Simulation summary

Within optB88-vdW, rhombohedral KZn₂BO₃Cl₂ in #155 (+1.5% (0001) biaxial strain) is found to have a calculated lowest direct band-gap energy E_dir of 4.116 eV.
trigonal HfZrNbTe₆ in #156 was studied in HSE06 (remark: doubtful: it includes the strain energy of another functional's geometry), where its E_f equals -0.83 eV/atom.
orthorhombic HfTaGe in #69 was studied in r²SCAN, where its atomic volume equals 17.8 Å3/atom.
Within HSE06, cubic Ba₂AsTaO₆ in #225 is found to have a density of 7.347 g/cm³, a mean distance to the closest neighbouring atom of 2.192 Å, a unit-cell edge length a of 8.274 Å and an As-site bond length averaged over the 6 nearest neighbours of 2.149 Å.
cubic Ti₂MoIr in #225 was studied in PET-OMAD-S (machine-learned potential), where its G_Hill equals 83.35 GPa, its aggregate Young's modulus Y (VRH) equals 219.7 GPa, its C11 equals 344.7 GPa, its C12 equals 129.6 GPa, its C44 equals 70.22 GPa and its νH equals 0.318.
Within HSE06, rhombohedral MgAl₂GeO₆ in #146 is found to have a calculated electronic band gap of 6.45 eV.
orthorhombic TiNbC₂ in #25 was studied in HSE06 (remark: without LO-TO splitting), where its highest optical phonon frequency at Γ equals 593 cm^-1.
Within HISS, trigonal Ca₂Ag₃ in #164 (remark: without LO-TO splitting) is found to have a highest optical phonon frequency at Γ of 184 cm^-1.
LaNiIn2Si in Imm2 (on the lattice of LaPdIn2Si) was studied in HSE06, where its calculated electronic band gap equals 0.00 eV.
Within PET-OMAD-S (machine-learned potential), trigonal YAgSe₂ in #156 is found to have an atomic volume of 25.3 Å3/atom.
tetragonal YIrInGa₄ in #123 was studied in SevenNet-0 (machine-learned potential), where its lowest ω_opt(Γ) (< 0 if imaginary) equals 59.19 cm^-1.
Within GGA-PBEsol, monoclinic Cs₃Rb₅S₄ in #6 is found to have a Debye temperature ΘD from the average sound velocity of 111.4 K.
CdGa2Se4 in P-42m (on the lattice of ZnGa2Se4) was studied in GW (G0W0 from r2SCAN), where its calculated lowest direct band-gap energy E_dir equals 2.504 eV. When unstrained CdGa2Se4 (thiogallate, I-4) is measured, the smallest direct gap is 2.32 eV (300 K, allowed transition, optical).
Within HSE06, tetragonal Pb₄SeTe₃ in #123 (+3% (110) biaxial strain) is found to have a lattice strain perpendicular to the (110) planes of -0.403 %.
Within GGA-PBEsol, orthorhombic TiPdIn in #63 (remark: doubtful: two programs disagree under PBEsol) is found to have a net magnetic moment μ of 0.16 μB/atom.
Within HSE06, Ti4AlSb in P-1 is found to have a calculated electronic band gap of 0.00 eV.
Within PET-OMat-S (machine-learned potential), tetragonal NbIrCo₂ in #123 (-1.6% (110) biaxial strain) is found to have an atomic volume of 12.9 Å3/atom.
tetragonal In₂SeI₄ in #139 was studied in SCAN (remark: doubtful: it includes the strain energy of another functional's geometry), where its E_f equals -0.40 eV/atom.
Within r²SCAN, rhombohedral SrCaSSe in #160 is found to have a lowest ω_opt(Γ) (< 0 if imaginary) of 120.2 cm^-1, a relative permittivity εr (electronic contribution, averaged over directions) of 4.676, a n∞ (orientational average) of 2.162 and a ne − no of -0.001.
Within HSE06, cubic RbMgCl₃ (rubidium magnesium chloride) in #221 (-0.5% (110) biaxial strain) is found to have a lowest ω_opt(Γ) (< 0 if imaginary) of 67.19 cm^-1.
trigonal In₂AlN₃ in #156 (at a pressure of 5 GPa) was studied in B1WC, where its calculated electronic band gap equals 1.51 eV.
hexagonal CaSiTeO₆ in #188 was studied in DD-r2SCANH, where its calculated lowest direct band-gap energy E_dir equals 7.409 eV.
cubic Mo (molybdenum) in #229 (+1.6% (111) biaxial strain) was studied in revTPSS, where its atomic volume equals 15.8 Å3/atom. Measurements on unstrained Mo (Im-3m) find a volume of 15.59 Å³/atom (diffraction).
Within GGA-PBEsol, rhombohedral CdB₂PbO₆ in #148 is found to have a lowest ω_opt(Γ) (< 0 if imaginary) of 113.5 cm^-1, a relative permittivity εr (electronic contribution, averaged over directions) of 4.602, a n∞ (orientational average) of 2.145 and a ne − no of -0.283.
Within mBEEF, tetragonal Mg₂AuCu in #123 is found to have a density of electronic states g(E) within roughly 0.2 eV on either side of the Fermi level of 0.270 states/eV per atom and an average Fermi velocity of 11.88 10⁵ m/s.
orthorhombic Ca₃Pd₆SnPb₂ in #71 was studied in LDA, where its density of electronic states g(E) within roughly 0.4 eV on either side of the Fermi level equals 0.471 states/eV per atom.
monoclinic GeAlGaO₄ in #9 was studied in r2SCAN+rVV10 (remark: doubtful), where its me* equals 1.19 mₑ.
Within PET-MAD-S 1.6 (machine-learned potential), monoclinic ZrSi₂ (zirconium disilicide) in #11 is found to have an atomic volume of 16.7 Å3/atom. Measurements on ZrSi2 (Cmcm) find a volume of 16.71 Å³/atom (diffraction).
monoclinic Mo₂ReS₅Te in #8 was studied in rVV10, where its atomic volume equals 19.9 Å3/atom.
rhombohedral BeHg₃TeS₃ in #160 was studied in GGA-PBEsol, where its hole conductivity effective mass (directional harmonic mean) equals 0.851 mₑ, its G_Hill equals 20.14 GPa, its aggregate Young's modulus Y (VRH) equals 54.03 GPa, its maximum zone-centre vibrational frequency of the computational cell equals 505.1 cm^-1, its enthalpy of mixing ΔH_mix from the P4̄3m end members BeHg₃Te₄ and BeHg₃S₄ equals 21.07 meV/atom and its νH equals 0.341.
triclinic CaAlGa₃O₇ in #1 (+2% uniaxial deformation along [010], cell otherwise fixed) was studied in r²SCAN, where its strain energy equals 2.499 meV/atom and its σ_uniaxial (tensile > 0) equals 3.116 GPa.
Within HSE06+D3(BJ), monoclinic C₂CuN₂S₂ in #14 is found to have a net magnetic moment μ of 0.14 μB/atom.